Formula & Symmetry & System & Theory & Remark & Result & experimental value \\
\hline
V$_3$Ti$_3$C$_4$ & P3m1 & - & DFT-PBE & - & DOS within ~0.2 eV of E$_F$ 0.483 states/eV per atom; near-E$_F$ spin polarization 14.96 %; maximum spin magnetic moment on a single atom 0.654 Bohr magnetons & - \\
AlInZn$_3$O$_6$ & R3m & at 5 GPa & DFT-PBEsol & - & volume 11.5 Å3/atom & - \\
MnFe2Ni9 & P4/mmm & +1.5% biaxial strain in the (001) plane & RPBE & - & DOS within ~0.4 eV of E$_F$ 0.760 states/eV per atom; near-E$_F$ spin polarization -39.57 %; maximum spin magnetic moment on a single atom 3.208 Bohr magnetons & - \\
LaBa2Cu3O7 & Pmmm & - & DFT-PBEsol & - & formation energy -1.91 eV per atom & - \\
CuNaS & P4/nmm & ε$_{biax}$ = +2% in the (001) plane & DFT-HSE06 & - & computed electronic band gap 1.62 eV & - \\
scandium tantalate & Cmmm & ε$_{biax}$ = -3% in the (100) plane & GW (G0W0 from PBE) & - & computed electronic band gap 4.12 eV & - \\
GaInAs$_2$ & P3m1 & -3% biaxial strain parallel to (10$\bar{1}$0), zero out-of-plane strain & PET-OMat-S (machine-learned potential) & - & frequency of the lowest Γ-point optical mode (negative values denote imaginary frequencies) 33.35 1/cm & - \\
TaK$_2$AsO$_6$ & Fm$\bar{3}$m & - & DFT-PBEsol & without LO-TO splitting & top zone-centre optical mode 860 1/cm & - \\
stannite-type CZTSe & - & ε$_{biax}$ = +4.5% in the (001) plane & DFT-PBE & doubtful & ε$_⊥$ (normal to the (001) plane) -5.740 % & - \\
BiCuOTe & P4/nmm & ε$_{biax}$ = -1% in the (001) plane & DFT-r2SCAN & - & energy difference ΔE with respect to the unstrained lattice 1.842 meV atom⁻¹; ⟨σ$_∥$⟩ (tension positive) -1.398 GPa & - \\
In$_2$SeS & R3m & - & HSE06@PBE & - & computed direct band gap 0.968 eV & - \\
fergusonite LaNbO4 & C2/c & -1% biaxial strain in the (010) plane & MACE-MPA-0 (machine-learned potential) & - & energy difference ΔE with respect to the unstrained lattice 2.027 meV atom⁻¹; ⟨σ$_∥$⟩ (tension positive) -2.280 GPa & - \\
RuCo5Cu & P-6m2 & +3.6% shear strain between [0001] and [1-100] & DFT-PBE & - & net spin moment 1.04 Bohr magnetons per atom & - \\
cubic titanium carbide & - & - & MACE-MPA-0 (machine-learned potential) & - & G$_H$ 204.0 GPa; Young's modulus (Voigt–Reuss–Hill average) 490.5 GPa; elastic constant C$_{11}$ 604.6 GPa; elastic constant C$_{12}$ 109.6 GPa; elastic constant C$_{44}$ 179.2 GPa; ν$_{VRH}$ 0.202 & shear modulus = 186 GPa (single crystal, 298 K, carbon-deficient, C/Ti 0.91), Young's modulus = 450 GPa, C11 = 500 GPa, C12 = 113 GPa, C44 = 177 GPa (single crystal), Poisson's ratio = 0.188 (298 K) \\
Ga$_3$AlSbP$_3$ & R3m & - & DFT-PBEsol & - & elastic constant C$_{13}$ 36.61 GPa; elastic constant C$_{33}$ 146.7 GPa; elastic constant C$_{44}$ 38.71 GPa; ν$_{VRH}$ 0.254; Vickers hardness H$_V$ from an empirical formula 6.594 GPa; longitudinal wave velocity of the polycrystalline aggregate 5.598 km s⁻¹ & - \\
Ni$_3$Co$_3$Fe$_2$ & Pmmm & - & DFT-PBEsol & - & net spin moment 1.49 Bohr magnetons per atom & - \\